DFT results

Crystal	Symmetry	System	Functional	Remark	Result	observed
Pd(IO3)2	Pbca	-	rVV10	-	unit-cell parameter a 5.788 Å; unit-cell parameter b 6.053 Å; c-axis lattice parameter 15.325 Å	a = 5.839, b = 6.037, c = 15.071 Å (293 K, diffraction, on the paper's own axes)
3C-SiC	F4̄3m, no. 216	-	revPBE	-	TO phonon wavenumber at the Brillouin zone centre 769 cm^-1	zone-centre TO phonon 796 cm⁻¹ (cubic)
ZnBr2	I41/acd	-	PET-OMat (a learned potential that was trained on PBE), at its own relaxed structure and not DFT's	-	volume 36.8 Å³/atom	volume 29.42 Å³/atom (diffraction)
X2 phase Y₂SiO₅	-	-	RPBE	of the electrons alone, at long wavelengths	refractive index 1.85; birefringence 0.0260	refractive index 1.8 (at 420 nm, at emission peak wavelength)
Ni₃TeO₆	R3, no. 146	-	r2SCAN meta-GGA	-	volume 10.3 Å³/atom	volume 10.37 Å³/atom (292 K, diffraction)
β-GaS	P63/mmc	-	OFR2	-	isotropic modulus of rigidity 17.7 GPa; isotropic Young's modulus 43.1 GPa; ν_iso 0.222; elastic stiffness constant C11 115 GPa; elastic stiffness constant C12 29.5 GPa; elastic stiffness constant C13 6.0 GPa	C11 155 GPa (β, neutron scattering), C12 35.7 GPa (single crystal), C13 15 GPa (295 K, ultrasound)
MAX-phase Cr₂AlC	-	-	BEEF-vdW	in its own antiferromagnetic order	magnetic moment per atom 0.00 μ_B/atom	-
NaAlGe	P4/nmm, no. 129	-	BEEF-vdW	-	compressional wave velocity v_p 4.68 km/s; transverse speed of sound 2.67 km/s; Debye temperature 316 K	-
strontianite (SrCO₃)	Pnma, no. 62	-	RPBE	-	ΔH_f -2.16 eV per atom	formation enthalpy -1220.1 kJ/mol (298 K)
chalcopyrite ZnGeP2	I-42d	-	HSEsol	-	theoretical E_g^dir 1.91 eV	smallest direct gap 2.37 eV (chalcopyrite, 298 K)
B₆P	R3̄m, no. 166	-	r2SCAN meta-GGA	-	unit-cell parameter a 5.980 Å; c-axis lattice parameter 11.829 Å	a = 5.984, c = 11.85 Å (rhombohedral)
CdMoTeO₆	P4̄2₁m, no. 113	geometry from r2SCAN plus rVV10 nonlocal correlation	HISS	-	theoretical E_g^dir 4.93 eV	band gap 3.59 eV (tetragonal)
Ba₂ZnWO₆	Fm3̄m, no. 225	-	GGA-PBEsol	-	unit-cell parameter a 8.079 Å	a = 8.118 Å (powder XRD)
NaMgF3	Pnma	-	GGA-PBE	-	compression modulus 67 GPa	bulk modulus 75.7 GPa (perovskite, 298 K, adiabatic, Voigt-Reuss-Hill average)
blue bronze K₃Mo₁₀O₃₀	-	-	BEEF-vdW	-	unit-cell parameter a 19.169 Å; unit-cell parameter b 7.586 Å; c-axis lattice parameter 10.331 Å; unit-cell angle β 120.04 °	-
tetragonal BaMoO₄	-	-	PET-OMATPES (a learned potential that was trained on r²SCAN), at its own relaxed structure and not DFT's	-	volume 16.7 Å³/atom	volume 16.67 Å³/atom (298 K, diffraction)
LuCo3	R-3m	-	GGA-PBEsol	-	magnetic moment per atom 0.89 μ_B/atom	-
anosovite-type Ta₃N₅	-	-	r²SCAN+D4	the highest polar mode's	TO phonon wavenumber at the Brillouin zone centre 860 cm^-1	-
Pb₅S₂I₆	C2/m, no. 12	-	r2SCAN meta-GGA	-	ΔH_f -0.73 eV per atom	-
dysprosium gallium garnet (Dy₃Ga₅O₁₂)	-	-	B3LYP	-	unit-cell parameter a 12.385 Å	a = 12.307 Å (garnet, 298 K)
EuO	Fm-3m	-	revPBE	-	unit-cell parameter a 5.115 Å	a = 5.14 Å (NaCl type, 298 K)
rock-salt PbSe	Fm3̄m, no. 225	-	revPBE	-	ΔH_f -0.54 eV per atom	formation enthalpy -103 kJ/mol, or -0.534 eV/atom (cubic)
Li₃Al₂	R3̄m, no. 166	-	LAK	-	ΔH_f -0.18 eV per atom	-
α-USi₂	-	-	revPBE+D3	-	volume 17.1 Å³/atom	volume 18.14 Å³/atom (diffraction)
Tl₂TeI₆	P2₁/c, no. 14	-	r²SCAN+rVV10	-	cohesive energy 2.20 eV per atom	-
monoclinic ZnWO₄	-	-	PBE+U	-	volume 11.4 Å³/atom	volume 11.07 Å³/atom (293 K, diffraction)
szomolnokite (FeSO₄·H₂O)	C2/c, no. 15	-	HSE06+D3	D3 may have made this false	compression modulus 54 GPa	bulk modulus 45 GPa (high-pressure diffraction)
layered LiCoO₂	R3̄m, no. 166	-	r2SCAN meta-GGA	-	ΔH_f -1.75 eV per atom	formation enthalpy -679.6 kJ/mol, or -1.761 eV/atom (powder, 300 K)
tetragonal BiOCl	P4/nmm	on the r2SCAN+rVV10 structure	G0W0@r²SCAN	-	theoretical E_g^dir 4.36 eV	smallest direct gap 3.5 eV (298 K, optical absorption)
rock-salt TbN	-	-	r²SCANh	-	isotropic modulus of rigidity 132 GPa; isotropic Young's modulus 315 GPa; ν_iso 0.198; elastic stiffness constant C11 354 GPa; elastic stiffness constant C12 83.7 GPa; elastic stiffness constant C13 83.7 GPa	-
Ba₂TiO₄	P2₁/c, no. 14	-	PBE+D3	-	theoretical E_g^dir 4.43 eV	-
zinc-blende InAs	F-43m	-	r²SCAN+rVV10	-	cohesive energy 3.21 eV per atom	cohesive energy 144 kcal/mol, or 3.12 eV per atom (zincblende)